Computed values

formula & symmetry & case & method & remark & result & experimental value \\
\hline
rhombohedral CdZn4S5 & R3m, No. 160 & - & DFT-r2SCAN & - & me* 0.19 m_0 & - \\
D022 TaAl3 & - & +2% biaxial strain in the (001) plane & DFT-PBEsol & - & lowest q = 0 optical phonon frequency ν_opt (minus sign if imaginary) 159.1 1/cm & - \\
Mg3HgO4 & Cmmm & - & PBEsol on HSE06 bands+SOC & - & directionally averaged electron mobility at room temperature 202.3 cm² V⁻¹ s⁻¹ & - \\
monoclinic BaCaPdO4 & P2/m, No. 10 & - & DFT-HSE06 & - & formation energy per atom -1.8 eV atom⁻¹ & - \\
tetragonal Bi2MoO6 & I-42m, No. 121 & - & TM & - & calculated minimum direct energy gap 2.844 eV & - \\
tetragonal Mn5CoPt2 & I4/mmm, No. 139 & - & DFT-PBEsol & doubtful & formation energy per atom -0.1 eV atom⁻¹ & - \\
rhombohedral CuGePAs & R3m, No. 160 & - & DFT-r2SCAN & - & ρ 5.052 g/cc; average nearest-neighbor distance ⟨dNN⟩ 2.313 Å; lattice constant a 3.774 Å; c 19.35 Å; average nearest-neighbor distance at the 4-coordinate Cu site 2.304 Å & - \\
triclinic Cu3Ag3O2 & P1, No. 1 & - & DFT-PBEsol & - & incompressibility 132 GPa & - \\
BaTaNO2 & P4mm & - & DFT-HSE06 & - & calculated energy gap 2.6 eV & BaTaNO2 (cubic perovskite, Pm-3m): band gap = 1.8 eV (powder, diffuse reflectance) \\
monoclinic Na2TeBr4I2 & C2/m, No. 12 & - & PET-OMAD-S+D3(BJ) (machine-learned potential) & - & V/N 31 A^3/atom & - \\
tetragonal MoAgNi2 & I4/mmm, No. 139 & - & DFT-r2SCAN & - & D(E) averaged from about 0.2 eV below to about 0.2 eV above EF 0.988 states/eV per atom; mean Fermi velocity ⟨vF⟩ 2.278 10⁵ m/s; unscreened plasma energy averaged over polarisation directions 3.427 eV; Drude ħω_p (ab-plane component) 3.408 eV; directionally averaged resistivity–mean free path product 11.43 10⁻¹⁶ Ω m²; ρ0λ within the basal plane 11.44 10⁻¹⁶ Ω m² & - \\
orthorhombic FeAl & Imma, No. 74 & +3% biaxial strain in the (001) plane & PET-OMat-S (machine-learned potential) & - & V/N 13 A^3/atom & unstrained FeAl (Pm-3m): volume = 12.32 Å³/atom (diffraction) \\
trigonal RhAuSn2 & P-3m1, No. 164 & - & MACE-MPA-0 (machine-learned potential) & - & lowest q = 0 optical phonon frequency ν_opt (minus sign if imaginary) 71.22 1/cm & - \\
MoPt2-type VPt2 & Immm, No. 71 & - & DFT-PBEsol & - & lowest q = 0 optical phonon frequency ν_opt (minus sign if imaginary) 110.9 1/cm & - \\
tetragonal SnSi4 & I-4m2, No. 119 & - & DFT-HSE06 & - & calculated energy gap 0.7 eV & - \\
CdGaAsSe & R3m & - & DFT-r2SCAN & - & me* 0.05 m_0 & - \\